First-principles data

Measurements on MgTe (P63mc) find a volume of 33.00 Å³/atom (diffraction). At the r2SCAN+rVV10 level, cubic MgTe in No. 223 shows an average volume per atom of 41.5 Å3/atom. According to r²SCAN, Al3C2 in P3m1 (no spin) has an average volume per atom of 12.0 Å3/atom. In the lab, Fe (Im-3m) shows a volume of 11.84 Å³/atom (diffraction). According to r²SCAN, hcp Fe in No. 194 has an average volume per atom of 12.2 Å3/atom. According to r2SCAN+rVV10, monoclinic Mg2Sc2Se5 in No. 12 has an average volume per atom of 22.5 Å3/atom.